Calculated properties

KLiAu2S2 in Amm2, no. 38, (001) in-plane biaxial strain of +1.6%, no out-of-plane cell relaxation by HSE06@PBE => calculated E_g^dir 2.989 eV
SnGe3 in P3m1, no. 156, under +1.5% shear between [1-100] and [11-20] by GGA-PBEsol => calculated band gap 0.0 eV
Hg3ZnCdSeTe4 in Cm, no. 8, +0.8% biaxial strain parallel to (010) by GGA-PBE => unit-cell parameter a 23.94 Å, unit-cell edge length b 4.544 Å, unit cell dimension c 6.531 Å, crystallographic density D_x 6.649 g/cm3, mean nearest-neighbour distance 2.745 Å, minimum distance from Se to its nearest neighbors 2.720 Å
Ba2AlNbO6 (barium aluminum niobate) in Fm-3m, no. 225 by LDA (remark: doubtful) => electron effective mass m* 1.02 mₑ
HfTiTa2Nb2C6 in P3m1, no. 156 by GGA-PBEsol => unit-cell parameter a 3.147 Å, unit cell dimension c 15.39 Å, crystallographic density D_x 10.64 g/cm3, mean nearest-neighbour distance 2.214 Å, minimum distance from Nb to its nearest neighbors 2.225 Å, distance from Nb to its farthest first-shell neighbor 2.232 Å
Sc3Al2N5 in I4/mmm, no. 139 by GGA-PBEsol (remark: doubtful: the gap is so narrow that the bands may be crossed or inverted) => calculated band gap 0.1 eV
V2NbN3 in P-6, no. 174 by LAK => DOS near E_F (about ±0.2 eV) 0.258 states/eV per atom
PdTe2 in P-3m1, +2.4% biaxial strain in the (0001) plane by RPBE => volume 27 Å³/atom [experiment: unstrained PdTe2 (P-3m1): volume 23.90 Å³/atom (113 K, diffraction)]
Ga2AlInSb4 in Pmm2, no. 25, uniaxial strain ∥ [010]: +1.5% by GGA-PBE => volume 32 Å³/atom
TiMo2CN2 in P-3m1, no. 164 by GGA-PBE (remark: doubtful: it includes the strain energy of another functional's geometry) => E_form -0.6 eV per atom
GeSi4 in R-3m, no. 166 by GGA-PBE => unit-cell parameter a 3.903 Å, unit cell dimension c 47.82 Å, crystallographic density D_x 2.921 g/cm3, mean nearest-neighbour distance 2.382 Å
VW3Ge2Si6 in Cm, no. 8 by GGA-PBEsol => crystallographic density D_x 9.307 g/cm3, mean nearest-neighbour distance 2.590 Å, unit-cell parameter a 7.907 Å, unit-cell edge length b 4.546 Å, unit cell dimension c 9.096 Å, lattice parameter β (conventional cell) 90.06 deg
Co4MgPb in P-6m2, no. 187, pressure: 10 GPa by LDA => DOS near E_F (about ±0.2 eV) 1.699 states/eV per atom, spin polarization near the Fermi level -61.45 %, largest local magnetic moment (spin contribution) 1.245 μ_B
Ta3Al5 in Pmmm, no. 47, under +5.4% shear between [010] and [100] by optB86b-vdW => DOS near E_F (about ±0.2 eV) 0.492 states/eV per atom
cubic perovskite PbSnO3 in Pm-3m, at 2.5 GPa by r²SCAN => unit-cell parameter a 4.056 Å, crystallographic density D_x 9.302 g/cm3, mean nearest-neighbour distance 2.196 Å, minimum distance from Sn to its nearest neighbors 2.028 Å, distance from Sn to its farthest first-shell neighbor 2.028 Å, volume strain ε_V -1.406 % [experiment: PbSnO3 (phase not stated) at ambient pressure: density 8.1 g/cm³]
rock-salt strontium telluride in Fm-3m, no. 225, -1.2% biaxial strain parallel to (111) by GGA-PBE => calculated E_g^dir 2.327 eV [experiment: unstrained SrTe (Fm-3m): smallest direct gap 3.6 eV (optical spectroscopy)]
Bi3SbS3Te3 in R3m, +1% uniaxial strain along [1-100] by LDA => electron effective mass m* 0.18 mₑ
LuRe2SiC in Cmcm, no. 63 by PW91 (remark: doubtful: it includes the strain energy of another functional's geometry) => E_form -0.5 eV per atom
TiTaIr4 in F-43m by WC => DOS near E_F (about ±0.2 eV) 1.328 states/eV per atom
Ta4VC5 in R-3m by PET-OMat-S (machine-learned potential) => shear modulus (VRH average) 183.1 GPa, isotropic Young's modulus in the Voigt–Reuss–Hill (VRH) scheme 458.4 GPa, single-crystal elastic constant C11 537.9 GPa, single-crystal elastic constant C12 180.4 GPa, single-crystal elastic constant C13 205.4 GPa, single-crystal elastic constant C33 510.4 GPa
Sn2GeSi in P21/m, no. 11 by r²SCAN (remark: doubtful: the gap is so narrow that the bands may be inverted) => reciprocal of the direction-averaged inverse hole effective mass 0.049 mₑ
CuAg2TeS3I in Cm by GGA-PBE => E_form -0.1 eV per atom
In2Al3P5 in Imm2, no. 44, +1% biaxial strain parallel to (100) by GGA-PBEsol (remark: without LO-TO splitting) => highest-frequency Γ mode without LO–TO splitting 429 1/cm
cubic aluminium fluoride, uniaxial strain ∥ [001]: +3% by PW91 => calculated band gap 7.4 eV [experiment: unstrained AlF3 (R-3c): band gap 11.0 eV (approximate value)]
Ba2LaIrO6 in R-3, -2.4% biaxial strain in the (0001) plane by revPBE => calculated band gap 0.0 eV
Pb6S3SeTe2 in C2/m, no. 12 by GGA-PBE => lowest zone-center optical phonon frequency (negative if imaginary) -26.88 1/cm
TiCu in P-6m2, no. 187 by EAM (force field) (remark: doubtful: it relaxed to a cell whose proportions differ from the given one's by over 8%) => shear modulus (VRH average) 33.44 GPa, isotropic Young's modulus in the Voigt–Reuss–Hill (VRH) scheme 89.95 GPa, single-crystal elastic constant C11 137.1 GPa, single-crystal elastic constant C12 93.71 GPa, single-crystal elastic constant C13 55.81 GPa, single-crystal elastic constant C33 184.6 GPa [experiment: TiCu (amorphous): Young's modulus 98.1 GPa]
ZrNbSi2 in Pmmm, at 7.5 GPa by GGA-PBEsol (remark: without LO-TO splitting) => highest-frequency Γ mode without LO–TO splitting 414 1/cm
VCuNi in Imm2, no. 44 by GGA-PBE => crystallographic density D_x 8.065 g/cm3, mean nearest-neighbour distance 2.523 Å, unit-cell parameter a 2.543 Å, unit-cell edge length b 3.672 Å, unit cell dimension c 7.637 Å, average distance from the Cu site to its 12 nearest neighbors 2.563 Å
GdYbAl2O6 in P-3m1, no. 164, pressure: 10 GPa by GGA-PBEsol => volume 11 Å³/atom
rock-salt yttrium mononitride by GGA-PBE => volume 15 Å³/atom [experiment: volume 14.50 Å³/atom (diffraction)]
Li2Ba2PAs in Pmm2, no. 25 by PET-MAD-S 1.6 (machine-learned potential) => shear modulus (VRH average) 23.67 GPa, isotropic Young's modulus in the Voigt–Reuss–Hill (VRH) scheme 58.42 GPa, ν_VRH 0.234, aggregate compressional wave velocity V_P 4.052 km/s, aggregate shear-wave velocity V_S 2.388 km/s, Θ_D (elastic) 264.9 K